compound	symmetry	case	functional	remark	result	experiment
Cu2ZnHfSe4	I-42m	at 4 GPa	PET-OMat-S (machine-learned potential)	-	atomic volume 22.2 Å^3/atom	-
Ta6NbC7 (tantalum niobium carbide)	Immm	(010) in-plane biaxial strain of -1%	PBEsol	-	DOS near EF (about ±0.4 eV) 0.311 states/eV per atom; energy difference ΔE with respect to the unstrained lattice 6.285 meV atom⁻¹; mean in-plane stress (negative in compression) -9.465 GPa	-
Pb2GeSn	Pmm2	-	rSCAN	-	DOS near EF (about ±0.2 eV) 0.227 states/eV per atom	-
ScBiFe2O6 (scandium bismuth iron oxide)	R3	-	SevenNet-l3i5 (machine-learned potential)	-	bulk modulus B0 137 GPa	-
CaIrO3-type Ga2O3	Cmcm	-	PBE+D4	doubtful: it includes the strain energy of another functional's geometry	total-energy difference E − E_C2/m 247.8 meV atom⁻¹	-
K2ClBr	C2/m	+4.5% shear strain between [100] and [010]	PBEsol	-	CBM effective mass 0.40 m_0	-
Al5As4Sb	R3m	-	PBEsol	-	orientationally averaged effective hole mass (harmonic average) 0.267 m_0	-
AgAlTe2	I-42d	-	LDA	-	theoretical Eg^dir 0.835 eV	band gap = 2.27 eV
alpha-Ti	P6_3/mmc	under an applied pressure of 4 GPa	PBEsol	-	atomic volume 16.1 Å^3/atom	Ti (P63/mmc) at ambient pressure: volume = 17.66 Å³/atom (diffraction)
Ti2Fe4SnC (titanium iron tin carbide)	P4/mmm	-	PBEsol	doubtful	ΔHf 0.19 eV atom⁻¹	-
Ta3W2N5 (tantalum tungsten nitride)	Amm2	-	MACE-MPA-0 (machine-learned potential)	-	ΔHf -0.74 eV atom⁻¹	-
S	P3_221	-	PBE+D3(BJ)	-	bulk modulus B0 19 GPa	S (Fddd): bulk modulus = 7.8 GPa (298 K)